Simulation summary

[HSE06] TiAs (space group P-6m2), -3% biaxial strain in the (0001) plane, other dimensions held: calculated VBM–CBM gap = 0.0 eV; vs experiment: unstrained TiAs (P63/mmc): band gap 0 eV (metallic, no gap)